First-principles data

We ran DFT-r2SCAN on LaIrTe (space group F-43m) and found that its calculated energy band gap is 0.00 eV.

We ran DFT-r2SCAN on LaNi5H6 (space group P3m1) and found that its E_form is -0.24 eV atom⁻¹.

When Li2TiGe2O7 (space group C2/c) is calculated with DFT-r2SCAN, the E_form is -2.31 eV atom⁻¹.

When cobalt ludwigite (Co3O2(BO3)) is calculated with a test of r2SCAN+U's magnetic order (no splitting calculated), the HSE06-calculated average altermagnetic (AM) splitting of opposite-spin bands is 0.000 eV.

When ZnMn4S5 (space group R3m) is calculated with r2SCAN+rVV10, the magnetic moment per atom is 0.00 Bohr magnetons per atom.

We ran DFT-HSE06 on I-phase Cu2MoS4 and found that its calculated energy band gap is 1.89 eV.

We ran r2SCAN+U on CsNiTiOF5 (space group Imma) and found that its magnetic moment per atom is 0.00 Bohr magnetons per atom.

When ZnFeF5 (space group C2/c) is calculated with r2SCAN+U+rVV10, the magnetic moment per atom is 0.00 Bohr magnetons per atom.

When NaBiO2 (space group Cc) is calculated with rev-vdW-DF2, the atomic volume is 15.5 Å³ per atom. In the lab, NaBiO2 (C2/c) shows a volume of 15.60 Å³/atom (diffraction).

When NaSrP (space group P-62m) is calculated with r2SCAN+rVV10, the atomic volume is 25.1 Å³ per atom.

We ran DFT-r2SCAN on Tl3Al2F9 (space group P-3m1) and found that its atomic volume is 15.0 Å³ per atom.

We ran DFT-HSE06 on Cs2TeSe (space group Imm2) and found that its calculated energy band gap is 2.05 eV.

When Sr2YTaO6 (space group I4/m) is calculated with PBEsol, harmonic, the minimum PBEsol ω_opt at Γ (< 0 if imaginary) is -97 cm^-1, the PBEsol maximum zone-center phonon frequency without the nonanalytic term is 811 cm^-1, the PBEsol frequency of the softest cell-doubling mode (negative values denote imaginary modes) is -74 cm^-1, the largest imaginary phonon frequency from PBEsol (shown as negative, 0 if none) is -97 cm^-1 and the PBEsol highest phonon frequency ω_max is 812 cm^-1.

When LuNbCo2Si6 (space group Amm2) is calculated with a learned potential, which relaxed it where DFT didn't, the equilibrium volume predicted by a machine-learned interatomic potential is 14.72 Å³ per atom, the ML-potential formation energy at its own relaxed geometry is -0.470 eV atom⁻¹ and the energy above hull after MLIP-only relaxation is 118 meV atom⁻¹.

We ran DFT-r2SCAN on CaZrAsN (space group P4/nmm) and found that its density is 4.78 g/cm^3, its E_compound − E_competing phases is 643 meV atom⁻¹ and its energy of cohesion is 4.83 eV atom⁻¹.

We ran r2SCAN+U on CuCrO(PO4) (space group C2/c) and found that its current spin polarization P (maximized over direction) is 0.0 %, its largest altermagnetic splitting between spin-up and spin-down bands is 0.00 eV, its average altermagnetic spin splitting is 0.000 eV and its energy of the lowest non-altermagnetic order relative to the lowest altermagnetic order is -3.4 meV per magnetic atom.

We ran DFT-r2SCAN on NaCl3 (space group R-3m) and found that its magnetic moment per atom is 0.00 Bohr magnetons per atom.

We ran r2SCAN+rVV10 on LiBeN (space group P-6m2) and found that its E_form is -0.71 eV atom⁻¹.

When BaAg2GeS4 (space group I-42m) is calculated with PBEsol, at 300 K with vibrations, the finite-temperature volume V at 300 K (DFT-PBEsol, vibrations included) is 23.04 Å³ per atom. In experiments on it, the volume is 23.36 Å³/atom (diffraction).

When FeOsO4 (space group C2/m) is calculated with r2SCAN+U, the atomic volume is 10.6 Å³ per atom.

When NiFe2TiO6 (space group R3) is calculated with DFT-PBE, the atomic volume is 10.2 Å³ per atom.

When Ca4MnO5 (space group C2/m) is calculated with r2SCAN+U, the E_form is -3.01 eV atom⁻¹.

When LiYbAs (space group P-6m2) is calculated with DFT-r2SCAN, the atomic volume is 20.3 Å³ per atom.

We ran DFT-r2SCAN on Bi2U2Ta2O13 (space group P1) and found that its E_form is -2.71 eV atom⁻¹.